1. zinc-blende ZnS (F-43m), -1% uniaxial strain along [110]: PBEsol incompressibility 81 GPa; vs experiment: unstrained ZnS (zincblende, F-43m): bulk modulus 77 GPa (low-temperature limit)
2. perovskite-type LuRh3B: PBEsol volume 14.0 Å³/atom; vs experiment: volume 14.16 Å³/atom (diffraction)
3. Zn-In compound Zn3In2 (R-3m, No. 166): PET-OMAD-S (machine-learned potential) (remark: without LO-TO splitting) highest phonon wavenumber at q = 0 (without LO–TO splitting) 203 cm^-1
4. RuCuAl (I4mm): PBEsol direction-averaged ρλ 7.591 10⁻¹⁶ Ω m², basal-plane ρλ 6.329 10⁻¹⁶ Ω m², ρ × λ parallel to the c axis 12.63 10⁻¹⁶ Ω m², Poisson's ratio from the Hill-averaged bulk and shear moduli 0.341, isotropic aggregate VP 5.808 km s⁻¹, polycrystalline transverse sound velocity 2.852 km s⁻¹
5. wurtzite BeO (P6_3mc, No. 186), under an applied pressure of 3 GPa: PBEsol volume 6.8 Å³/atom; vs experiment: BeO (P63mc) at ambient pressure: volume 6.90 Å³/atom (diffraction)
6. ringwoodite (Mg2SiO4), under an applied pressure of 5 GPa: PBEsol volume 9.2 Å³/atom; vs experiment: Mg2SiO4 (Fd-3m) at ambient pressure: volume 9.36 Å³/atom (diffraction)
7. CsCl-type RhY: PET-OMAD-S (machine-learned potential) incompressibility 110 GPa
8. Ga3P2Sb (P3m1, No. 156): PET-OMAD-S (machine-learned potential) (remark: without LO-TO splitting) highest phonon wavenumber at q = 0 (without LO–TO splitting) 353 cm^-1; vs experiment: Ga3P2Sb (alloy, F-43m): highest zone-centre phonon 335 cm⁻¹ (film, Raman scattering)
9. TiCu2Al (Fm-3m): LDA elastic stiffness c44 113.8 GPa, Poisson's ratio from the Hill-averaged bulk and shear moduli 0.317, isotropic aggregate VP 6.203 km s⁻¹, polycrystalline transverse sound velocity 3.212 km s⁻¹, θD from elastic constants 457.3 K
10. Ti2RuC (P63/mmc): MACE-MPA-0 (machine-learned potential) volume 12.7 Å³/atom
11. Pd-Cu-Sn compound PdCu2Sn (P-6m2, No. 187): r2SCAN density of states within about 0.2 eV of the Fermi energy 0.437 states/eV per atom, avg. Fermi velocity vF 7.858 10⁵ m/s
12. face-centered cubic Al, uniaxial strain ε = -2% along [001]: r2SCAN volume 15.8 Å³/atom; vs experiment: unstrained Al (Fm-3m): volume 16.41 Å³/atom (diffraction)